First-principles data

Ti2Te in I4/mmm by MS2 => DOS within ~0.2 eV of EF 0.709 states/eV per atom, Fermi velocity averaged over the Fermi surface 4.085 10⁵ m/s
Ga3Al3P2As4 in P3m1 by PET-MAD-S 1.6 (machine-learned potential) => wavenumber of the lowest-lying optical phonon at the Brillouin zone centre (negative if imaginary) 41.55 cm^-1
NbPt3 in Pm-3m, using the NbIr3 cell parameters by DFT (r2SCAN) => DOS within ~0.2 eV of EF 1.210 states/eV per atom, Fermi velocity averaged over the Fermi surface 2.779 10⁵ m/s
chalcopyrite ZnSiAs2 in I-42d by DFT (PBEsol) => computed bandgap energy 1.03 eV; vs lab value: band gap = 1.7 eV (chalcopyrite, 300 K, direct)
BaB2PbO6 in R-3 by SCAN => mh* (harmonic average over directions) 2.771 m_e
TiNbAl in Imm2 by MACE-MPA-0 (machine-learned potential) => bulk modulus B0 143 GPa
BeCd2ZnS4 in R3m, uniaxially strained by +1.2% along [11-20] by DFT (PBEsol) => static dielectric constant κ 9.7
AgCd2InS4 in I-42m by DFT (PBEsol) => θD from the mean sound velocity 214.9 K
RhCu2 in P-62m by MACE-MPA-0 (machine-learned potential) => elastic stiffness constant C44 9.52 GPa, Poisson's ratio (Voigt–Reuss–Hill average) 0.425
AgPd2Sn in P4mm by hybrid DFT (HSE06) (remark: without LO-TO splitting) => maximum zone-center phonon frequency (no LO-TO splitting) 176 cm^-1
Y6AlGaSe4 in C2/m, +1.5% biaxial strain in (001), no Poisson relaxation by DFT (PBEsol) => wavenumber of the lowest-lying optical phonon at the Brillouin zone centre (negative if imaginary) 79.75 cm^-1
SbNbO4 in P2_1/c by DFT (PBEsol) => cell volume per atom 13.6 Å^3/atom; vs lab value: SbNbO4 (Pna21): volume = 13.47 Å³/atom (diffraction)
Ba2Bi2O5 in P4/mmm by DFT (PBEsol) => isotropic shear modulus μ (Hill approximation) 41.18 GPa, VRH Young's modulus 106.5 GPa, elastic stiffness constant C11 213.7 GPa, elastic stiffness constant C12 61.73 GPa, elastic stiffness constant C13 28.67 GPa, elastic stiffness constant C33 136.4 GPa
MnNiIrSn in Pmmm by DFT (PBEsol) (remark: without LO-TO splitting) => maximum zone-center phonon frequency (no LO-TO splitting) 244 cm^-1
alpha-gallium nitride, +6.75% shear, axes [1-100] and [11-20] by DFT (r2SCAN) => wavenumber of the lowest-lying optical phonon at the Brillouin zone centre (negative if imaginary) 138.7 cm^-1
Cd2Ge in Fm-3m by MS0 => E_f 0.09 eV atom⁻¹